First-principles data

At the MS1 level, MgZn$_3$SSe$_3$ in Cm shows a calculated minimum direct band gap of 2.142 eV.

According to HSE06, a (100)-oriented surface of Mg$_2$CuInS$_4$ in I-42m (8.4 Å film) has a calculated minimum direct band gap of 2.448 eV.

According to HSE06, a (010)-oriented surface of SrZrPdTe$_3$ in P2$_1$/m (4.1 Å film) has a calculated minimum direct band gap of 1.478 eV.

At the HISS level, Pt4S3Se5 in Cm shows a calculated minimum direct band gap of 1.064 eV.

According to TPSS, the (11-20) surface of In2S3 in R-3c (13.1 Å film) has a calculated minimum direct band gap of 0.714 eV. In the lab, bulk In2S3 (β, I41/amd) shows a smallest direct gap of 2.03 eV (300 K, optical).

At the HISS+SOC level, a (110)-oriented surface of Ga$_2$SnTe in I-42d (6.5 Å film) shows a calculated minimum direct band gap of 0.705 eV.

At the PBEsol level, a (100)-oriented surface of LaS$_2$ (lanthanum disulphide) in Pnma (4.0 Å film) (remark: doubtful: the cells may differ in a second way, such as a distortion that only some of them made, so their differences needn't come from the stated change) shows a calculated minimum direct band gap of 2.490 eV.

According to HSE12, Tl2ZrBr6 in C2/m has a calculated minimum direct band gap of 4.106 eV and a hole effective mass (harmonic mean over directions) of 1.512 m0.

At the HSE06 level, a (010)-oriented surface of alpha-dirubidium telluride in Pnma (8.2 Å film) shows a calculated minimum direct band gap of 2.013 eV.

At the HSE12 level, CsCNSe in Pnma shows a calculated minimum direct band gap of 5.289 eV.

According to PBEsol, a (110)-oriented surface of In$_3$P$_2$Sb in Cmc2$_1$ (12.7 Å film) has a calculated minimum direct band gap of 0.962 eV.

According to PBEsol, Ga$_3$AlAs$_4$ in P3m1 has a calculated minimum direct band gap of 0.575 eV. Measurements on Ga0.75Al0.25As (alloy, F-43m) find a band gap of 1.81 eV (film, 300 K, direct, reflectivity).

At the HISS level, a (11-20)-oriented surface of NaBC in P6$_3$/mmc (4.2 Å film) shows a calculated minimum direct band gap of 2.194 eV.

According to HSE12, a nanosheet of HfTiSe$_4$ in C2/m (1 layer) has a calculated minimum direct band gap of 0.858 eV.

At the HSE06 level, a (11-20)-oriented surface of Na$_6$AsBi in P-6m2 (10.5 Å film) shows a calculated minimum direct band gap of 0.547 eV.

According to HSE06+D3, MgSn$_2$O$_3$ in Pmm2 has a calculated minimum direct band gap of 2.278 eV.

According to HSE06, a (110)-oriented surface of MgCd$_2$Te$_3$ in Cmc2$_1$ (4.5 Å film) has a calculated minimum direct band gap of 3.291 eV.

According to GW (G₀W₀@r2SCAN), Ca$_2$H$_3$Br in P-3m1 has a calculated minimum direct band gap of 3.835 eV.

At the TASK level, BaBi$_2$O$_4$ in R-3m shows a calculated minimum direct band gap of 3.937 eV.

At the HSEsol level, a nanosheet of SnSSe in P2/m (1 layer) shows a calculated minimum direct band gap of 1.768 eV.

At the PBEsol level, Ga5P2Sb3 in Imm2 (remark: doubtful: the gap is so narrow that the bands may be crossed or inverted) shows a calculated minimum direct band gap of 0.089 eV. Measurements on GaP0.40Sb0.60 (alloy, zinc blende, F-43m) find a band gap of 1.04 eV (film, 300 K, spectroscopic ellipsometry).

According to HSE06, a (100)-oriented surface of Mg$_2$ZnO$_3$ in Cmc2$_1$ (9.8 Å film) has a calculated minimum direct band gap of 4.103 eV.

At the HSE06 level, Pb4SnS5 in R-3m shows a calculated minimum direct band gap of 0.446 eV.

According to HLE17, a (100) surface slab of BaCuSF (barium copper sulfide fluoride) (about 8 Å thick, with H for the outermost F) has a calculated minimum direct band gap of 2.673 eV.

According to HSE12s, a sheet of AgPbI3 in Cmc21 (2 layers) has a calculated minimum direct band gap of 3.165 eV.

At the PBEsol level, the (11-20) surface of Cd2HgZn2Se5 in R3m (6.3 Å film) shows a calculated minimum direct band gap of 1.387 eV.

According to PBEsol, a (11-20)-oriented surface of SrAuAs in P-6m2 (4.4 Å film) (remark: doubtful: the gap is so narrow that the bands may be crossed or inverted) has a calculated minimum direct band gap of 0.107 eV.

At the HISS level, the (11-20) surface of PbSnPo2 in R-3m (9.2 Å film) shows a calculated minimum direct band gap of 0.894 eV.

According to N12-SX, the (11-20) surface of CsNa5Bi2 in P3m1 (13.6 Å film) has a calculated minimum direct band gap of 0.178 eV.

According to HSE06, RbAg2Cl3 in Immm has a calculated minimum direct band gap of 3.638 eV.

At the rev-vdW-DF2 level, a nanosheet of PbZnSe$_2$ in P6$_3$mc (1 layer) shows a calculated minimum direct band gap of 0.570 eV.

According to r2SCAN+rVV10, a (010)-oriented surface of LiC$_2$HO$_2$ in P-1 (9.4 Å film) has a calculated minimum direct band gap of 3.465 eV.